First-principles data

Q: What does PBE+D3(BJ) give for GaAlO3 (space group R3c, no. 161) (+2.4% uniaxial strain along [0001], other dimensions held)?
A: The calculated Eg^dir is 3.797 eV.
Experimentally, GaAlO3 (alloy, R-3c) has a band gap of 6.45 eV (film, XPS energy-loss onset).